Computed values

r²SCAN run on X1-Y₂SiO₅ finished: 1D u_rms(Y) at 298 K = 0.067 Å, 1D u_rms(Si) at 298 K = 0.062 Å, 1D u_rms(O) at 298 K = 0.084 Å
r²SCAN run on Zr₅Al₃C [P6₃/mcm] finished: orientation-averaged linear expansion coefficient α(300 K) = 6.8 ppm/°C, mean αL (300–1000 K) = 7.5 ppm/°C, full-QHA average linear expansion coefficient α at 300 K = 7.0 ppm/°C, electronic contribution to the CTE = 0.1 ppm/°C, average Gruneisen parameter at 300 K = 1.09, (∂P/∂T)_V at 300 K = 2.2 MPa/K
HSE06 run on YPSe3S [P-1] finished: electronic dielectric constant = 5.59, refractive index (RI) = 2.36, birefringence = 0.301, sub-bandgap reflectance = 0.164, electronic polarizability αe = 22.4 Å³ per formula unit
r2SCAN+U run on Ca₂MnO₃ [Immm] finished: Ca-projected mean phonon frequency = 251 1/cm, Mn-projected mean phonon frequency = 158 1/cm, O-projected mean phonon frequency = 348 1/cm
r2SCAN + spin-orbit coupling run on Mg₃WN₃ [Cmcm], mobile holes (h⁺) (remark: The undoped crystal's own electrons and holes change the coefficient by 10 μV/K or more up to 10²⁰ per cm³ at 300 K, up to 10²⁰ at 600 K and up to 10²¹ at 900 K, and the second set's often at heavier doping and lower temperature too. Those values, of which some even have their sign reversed, hang on the overlap, and on giving electrons and holes the same relaxation time. r2SCAN can close a real gap) finished: Seebeck coefficient at 300 K and a carrier concentration of 1e+18 cm⁻³ = 2 uV/K, Seebeck coefficient at 300 K and a carrier concentration of 1e+19 cm⁻³ = 2 uV/K, Seebeck coefficient at 300 K and a carrier concentration of 1e+20 cm⁻³ = 0 uV/K, Seebeck coefficient at 300 K and a carrier concentration of 1e+21 cm⁻³ = -11 uV/K
r²SCAN run on Ba₃Sr₉Al₄O₁₆F₄ [P422] finished: max. phonon frequency = 808 1/cm, frequency of the highest longitudinal optical (LO) mode at the Γ point = 808 1/cm, mean vibrational frequency = 295 1/cm, Debye temperature from the mean phonon frequency = 567 K, largest gap in the vibrational density of states (VDOS) = 172 1/cm, phonon zero-point energy EZP = 54.9 meV/atom
HSE06 run on HgCdSe₂ [P4̄m2] finished: electronic dielectric constant = 8.04, refractive index (RI) = 2.83, birefringence = 0.034, sub-bandgap reflectance = 0.229, electronic polarizability αe = 19.2 Å³ per formula unit
HSE06 run on RbAuCl₄ [C2/c] finished: electronic dielectric constant = 3.21, refractive index (RI) = 1.79, birefringence = 0.136, sub-bandgap reflectance = 0.080, electronic polarizability αe = 17.1 Å³ per formula unit; vs experiment: refractive index 1.902 (at 589 nm, greatest principal value)
r²SCAN run on LaFeSi [P4/nmm] finished: average second-order on-site IFC of La atoms = 86 N/m, average second-order on-site IFC of Fe atoms = 115 N/m, average second-order on-site IFC of Si atoms = 128 N/m
r²SCAN run on Sc₂Se₃ [Fddd] finished: mass-specific isochoric heat capacity at 298 K = 0.360 J/g·K
r2SCAN + spin-orbit coupling run on YAl₂N₃ [Cmc2₁], electrons as charge carriers finished: Seebeck coefficient at 300 K and a carrier concentration of 1e+18 cm⁻³ = -445 uV/K, Seebeck coefficient at 300 K and a carrier concentration of 1e+19 cm⁻³ = -251 uV/K, Seebeck coefficient at 300 K and a carrier concentration of 1e+20 cm⁻³ = -92 uV/K, Seebeck coefficient at 300 K and a carrier concentration of 1e+21 cm⁻³ = -26 uV/K
r²SCAN run on SnGeO₄ [I4₁md] finished: root-mean-square displacement of tin along the c axis at 298 K = 0.046 Å, rms displacement of Sn perpendicular to c at 298 K = 0.057 Å, root-mean-square displacement of germanium along the c axis at 298 K = 0.047 Å, rms displacement of Ge perpendicular to c at 298 K = 0.062 Å, root-mean-square displacement of oxygen along the c axis at 298 K = 0.059 Å, rms displacement of O perpendicular to c at 298 K = 0.074 Å
r2SCAN+U and HSE06 run on rutile NiF2 [P42/mnm] finished: electronic dielectric constant = 2.45, vibrational part of the static dielectric constant = 2.44, refractive index (RI) = 1.57, birefringence = 0.033, sub-bandgap reflectance = 0.049, electronic polarizability αe = 2.60 Å³ per formula unit; vs experiment: refractive index 1.56
r²SCAN run on Ba3PtO5 [P4/mbm] (remark: has imaginary modes) finished: min. phonon freq. (imag. as negative) = -236 1/cm
r2SCAN+U+rVV10 run on Mn(OH)Cl [Pnma] finished: average second-order on-site IFC of Mn atoms = 127 N/m, average second-order on-site IFC of O atoms = 378 N/m, average second-order on-site IFC of H atoms = 277 N/m, average second-order on-site IFC of Cl atoms = 61 N/m
r²SCAN run on ilmenite AgBiO₃ finished: mean atomic volume = 14.7 Å³ per atom; vs experiment: volume 14.81 Å³/atom (diffraction)